Calculated properties

YAlN2 (P3m1) | GGA-PBEsol | calculated minimum direct band gap 2.378 eV
rock-salt LaS, under 2 GPa | PBE+D3 | atomic volume 24.2 Å^3/atom; vs measured: LaS (Fm-3m) at ambient pressure: volume 24.24 Å³/atom (diffraction)
WNbMo$_2$ (P2/m) | r²SCAN | lowest optical phonon frequency at Γ (imaginary shown as negative) 160.4 cm⁻¹
rock-salt NbC | PET-OMAD-S (machine-learned potential) | polycrystalline Poisson's ratio ν (Hill average) 0.284 | polycrystalline P-wave velocity 7.492 km/s | transverse wave speed c$_T$ in a polycrystalline solid 4.118 km/s | Debye temperature derived from elastic moduli 613.9 K; vs measured: Poisson's ratio 0.22 (298 K), Debye temperature 637 K (NaCl type, 298 K, diffraction, X-ray Debye-Waller factors)
TiCoAg$_2$ (P4mm) | PET-OMat-S (machine-learned potential) | bulk modulus K 106 GPa
YAuGa (P63/mmc) | PET-OMat-S (machine-learned potential) | lowest optical phonon frequency at Γ (imaginary shown as negative) -35.57 cm⁻¹
Zr2NbCN2 (P-3m1) | SevenNet-0 (machine-learned potential) | bulk modulus K 278 GPa
IrAu (P-6m2) | PET-OMat-S (machine-learned potential) | formation enthalpy 0.41 eV per atom
cubic Sc₃AgN (Pm3̄m) | GGA-PBEsol | isotropically averaged Drude plasma energy 2.274 eV | directionally averaged resistivity–mean free path product 11.07 10⁻¹⁶ Ω m² | polycrystalline Poisson's ratio ν (Hill average) 0.336 | polycrystalline P-wave velocity 5.806 km/s | transverse wave speed c$_T$ in a polycrystalline solid 2.888 km/s | Debye temperature derived from elastic moduli 376.6 K
rock-salt ZrC | revPBE | density of states within about 0.2 eV of the Fermi energy 0.151 states/eV per atom | average electron speed at the Fermi level 5.647 10⁵ m/s
K$_2$PtBr$_4$ (P4/mmm), -1% (001) biaxial strain | LAK | effective mass of electrons 0.63 m₀
ordered Mg$_{0.5}$Zn$_{0.5}$Se (P3m1) | PET-MAD-S 1.6+D3(BJ) (machine-learned potential) | lowest optical phonon frequency at Γ (imaginary shown as negative) 54.70 cm⁻¹ | directionally averaged lattice thermal conductivity κ$_L$ at 300 K 15.62 W/m-K | κ$_{ph}$(300 K) perpendicular to the c axis 16.34 W/m-K | c-axis lattice thermal conductivity at 300 K 14.18 W/m-K | lattice thermal conductivity (κ$_{xx}$ + κ$_{yy}$ + κ$_{zz}$)/3 at 300 K with one isotope per element 16.81 W/m-K
wurtzite BN, under 7.5 GPa | GGA-PBEsol | bulk modulus K 413 GPa; vs measured: BN (wurtzite, P63mc) at ambient pressure: bulk modulus 390 GPa (angle-dispersive XRD)
GaB$_2$N$_2$P (P3m1) | MACE-MPA-0 (machine-learned potential) (remark: without LO-TO splitting) | highest optical phonon frequency at Γ 961 cm⁻¹
BaZn (Pm-3m) | r²SCAN | formation enthalpy -0.16 eV per atom
fluorite-type AuIn$_2$, +1.6% (001) biaxial strain | PBE+D3 | atomic volume 24.2 Å^3/atom; vs measured: unstrained AuIn2 (Fm-3m): volume 22.91 Å³/atom (diffraction)